At the r²SCAN+rVV10 level, a sheet of Ge2Sb2S5 (two layers, turned 180°, S over a deeper S) shows an electron affinity χ of 4.8 eV.

At the DFT-PBEsol level, In2AlGaO6 (P-6m2, #187) (superlattice period 1 + 1) shows a theoretical density of 6.230 g/cm3, a mean nearest-neighbour (NN) spacing of 1.964 Å, an a-axis lattice constant of 3.293 Å, a c-axis lattice parameter of 11.98 Å, a mean interatomic distance between gallium and its 5 nearest neighbouring atoms of 1.930 Å and a mean interatomic distance between aluminum and its 5 nearest neighbouring atoms of 1.891 Å.

At the DFT (LDA) level, Tl2AlGaSe2Te2 (R3m, #160) (superlattice period 2 + 2) (remark: doubtful: it includes the strain energy of another functional's geometry) shows a formation energy from the elements of -0.2 eV atom⁻¹.

At the DFT-PBE level, Zr2TaNbC2N2 (Pm, #6) (superlattice period 1 + 1) (remark: doubtful: it includes the strain energy of another functional's geometry) shows a formation energy from the elements of -1.1 eV atom⁻¹.

According to DFT-PBEsol, ZrSnSe2S2 (Cmmm, #65) (superlattice period 3 + 3) has a volume of 25 Å³ per atom.

At the PBE+D3(BJ) level, a 2D slab of SnSe2 shows an IP of 6.0 eV.

According to PET-OMat-S (machine-learned potential), a 2D slab of FeBr2 (remark: doubtful: it includes the strain energy of another functional's geometry) has a formation energy from the elements of -0.6 eV atom⁻¹.

According to PET-OMat-S (machine-learned potential), NbWMo2C2Si2 (P3m1, #156) (superlattice period 1 + 1) has an elastic modulus C44 of 168.7 GPa, a Voigt-Reuss-Hill Poisson ratio ν_VRH of 0.291, an aggregate compressional wave velocity V_P of 6.662 km s⁻¹, an aggregate shear-wave velocity V_S of 3.619 km s⁻¹ and a Debye temperature (elastic) of 512.1 K.

According to DFT (LDA), BAlSbAs (Pm, #6) (superlattice period 1 + 1) has a calculated electronic band gap of 0.0 eV.

According to optB88-vdW, KLaTi2O6 (Pmm2, #25) has a formation energy from the elements of -3.6 eV atom⁻¹.

According to r²SCAN+rVV10, TaNbW2Mo2 (Amm2, #38) (superlattice period 1 + 1) (remark: doubtful: it includes the strain energy of another functional's geometry) has a formation energy from the elements of 0.0 eV atom⁻¹.

According to DFT-PBE, Ga4AsPSb2 (P-4m2, #115) (superlattice period 2 + 2) has a volume of 26 Å³ per atom.

At the vdW-DF-cx level, a 2D slab of MoS2 shows an IP of 6.0 eV.

According to DFT-PBE, HfZrCoP (P-1, #2) (superlattice period 2 + 2) has a volume of 16 Å³ per atom.

At the rev-vdW-DF2 level, a 2D slab of GeBiSbSe4 (2L, θ = 180°, Se aligned over a deeper Se atom) (remark: doubtful) shows a work function φ of 4.8 eV.

At the MACE-MPA-0 (machine-learned potential) level, Zr2Ta2C2PN (P4/mmm) (1 + 1 superlattice) shows a formation energy from the elements of -0.8 eV atom⁻¹.

According to r²SCAN+rVV10, MnFe3Ni3Co (Pmm2, #25) (superlattice period 2 + 2) has a total magnetic moment per atom of 2.0 Bohr magnetons per atom.

At the DFT-PBE level, YTaO4 (I-4m2, #119) (remark: doubtful: it includes the strain energy of another functional's geometry) shows a formation energy from the elements of -3.2 eV atom⁻¹. In experiments on YTaO4 (M' monoclinic, P2/c), the formation enthalpy is -2067 kJ/mol (powder, 298 K, oxide melt solution calorimetry with literature oxide enthalpies).

According to DFT-PBEsol, TaNbAsP (Pmm2) (1 + 1 superlattice) has a DOS within ~0.4 eV of E_F of 0.246 states/eV per atom.

According to DFT-PBEsol, Fe2CoAg (Pmmm) has a calculated electronic band gap of 0.0 eV.

According to GFN1-xTB (tight binding), Co2Ni2Si3Ge (P1, #1) (superlattice period 2 + 2) has a volume of 13 Å³ per atom.

According to PBE0, In2GaAs3 (I-4m2) has a calculated electronic band gap of 1.1 eV.

According to PET-OMat-S (machine-learned potential), Pd2PbGe (Pmn21) has a G_VRH of 26.97 GPa, a Young's modulus (Voigt–Reuss–Hill average) of 73.81 GPa, a frequency of the highest optical mode at Γ in the computed cell of 208.1 1/cm, a Voigt-Reuss-Hill Poisson ratio ν_VRH of 0.368, an aggregate compressional wave velocity V_P of 3.493 km s⁻¹ and an aggregate shear-wave velocity V_S of 1.595 km s⁻¹.

At the DFT-PBEsol level, HfZrGeSiO8 (I-4, #82) (superlattice period 1 + 1) (remark: doubtful: it includes the strain energy of another functional's geometry) shows a formation energy from the elements of -3.0 eV atom⁻¹.

According to DFT (LDA), Pt2NiPdGe4 (Pm, #6) (superlattice period 1 + 1) has a formation energy from the elements of -0.5 eV atom⁻¹.

At the r²SCAN+D3(BJ) level, a 2D slab of Bi2Te3 (bilayer, parallel stacking, Te over Te) shows a calculated electronic band gap of 1.1 eV.

According to rev-vdW-DF2, galena (PbS) (Fm-3m) has a calculated electronic band gap of 0.4 eV. Measurements on PbS (Fm-3m) find a band gap of 0.41 eV (cubic, 298 K).

At the DFT (r2SCAN) level, Mg3Zn3SSe5 (Cm) (2 + 2 superlattice) shows a formation energy from the elements of -1.2 eV atom⁻¹.

At the MACE-MPA-0 (machine-learned potential) level, Mn6ZnHgCN (P4mm, #99) (superlattice period 1 + 1) shows a formation energy from the elements of -0.1 eV atom⁻¹.

At the DFT (LDA) level, In6PNAs4 (Pmm2) (1 + 1 superlattice) shows a volume of 24 Å³ per atom.

At the DFT (r2SCAN) level, ZrTiSiGe (Pm, #6) shows a volume of 17 Å³ per atom.

According to DFT (r2SCAN), SnPbCSi (Pmm2) (3 + 3 superlattice) has a formation energy from the elements of 0.9 eV atom⁻¹.